Relaxed structures from a DFT study of interstitial Zn in LaAlO3 (R-3c)

They can include metastable forms and reference structures, such as a clean host or a free molecule. Learned potentials proposed many of the starting structures, and made any amorphous part.

A periodic cell (Al16La16O48Zn, charge -1, atomic moments summing to 0.7 μB), relaxed in r2SCAN with forces of up to 0.32 eV/Å left:
81
Lattice="-5.3688 3.0997 8.7405 -5.3688 -3.0997 -8.7405 0 -6.1993 8.7405" pbc="T T T"
La -5.388 -3.119 -5.446
Al -8.035 -1.574 -4.377
O -5.353 -4.598 -3.343
O -4.062 -2.211 -3.297
O -6.778 -2.399 -3.246
Al -5.375 -3.103 -2.199
La -2.276 -1.306 -1.422
O -3.941 -4.028 -1.296
O -5.584 -1.471 -1.206
La -5.344 -6.165 -1.09
La -8.035 -1.56 -1.094
O -6.65 -3.981 -1.046
Zn -4.064 -2.359 0.034
O -5.284 -7.701 1.028
O -4.122 -5.303 1.106
O -8.162 -3.065 1.05
O -6.777 -0.711 1.106
O -1.384 -0.654 1.07
O -6.841 -5.542 1.16
O -2.439 -3.145 1.15
O -9.463 -0.77 1.165
O -4.07 -0.595 1.266
La -5.854 -3.38 1.476
Al -5.362 -6.271 2.203
Al -8.124 -1.507 2.208
Al -2.676 -1.542 2.192
O -3.949 -6.939 3.202
La -2.691 -4.63 3.238
O -6.628 -7.139 3.282
La -8.125 -4.663 3.332
O -4.006 -2.452 3.261
O -9.385 -2.393 3.292
O -1.296 -2.266 3.251
O -8.137 -0.017 3.307
La -5.366 -0.021 3.267
O -5.457 -4.746 3.414
O -6.75 -2.262 3.357
O -2.72 -0.064 3.357
Al -5.364 -3.102 4.447
Al -0.02 -3.078 4.374
O -2.6 -6.124 5.348
O -7.97 -6.164 5.41
O -5.266 -1.52 5.41
La -2.664 -1.539 5.444
O -6.699 0.714 5.417
O -4.061 0.879 5.446
La -5.363 -6.218 5.489
O -9.452 -3.892 5.521
O -4.084 -3.9 5.521
O -6.759 -3.754 5.522
O -1.409 -3.74 5.452
La -8.046 -1.53 5.463
Al -2.684 -4.588 6.532
Al -5.303 -0.039 6.529
Al -8.038 -4.642 6.579
O -3.94 -5.52 7.63
O -6.649 -5.358 7.624
O -1.227 -5.336 7.577
O -6.621 -0.882 7.628
O -3.94 -0.767 7.555
O -9.302 -5.533 7.653
O -8.097 -3.167 7.741
La -5.388 -3.114 7.659
O -2.749 -3.138 7.69
O -5.305 1.507 7.693
Al -5.372 -6.187 8.735
Al -8.041 -1.571 8.738
Al -2.747 -1.591 8.706
Al -10.68 -6.162 8.763
La -2.703 -4.676 9.83
La -8.031 -4.648 9.819
O -5.345 -4.596 9.751
O -4.136 -2.237 9.793
La -5.375 0.007 9.827
O -6.79 -2.397 9.876
Al -5.384 -3.11 10.901
O -3.952 -3.852 11.943
O -6.64 -3.992 11.988
O -5.432 -1.58 12.057
Al -8.053 -4.647 13.037
La -5.306 -3.082 14.153
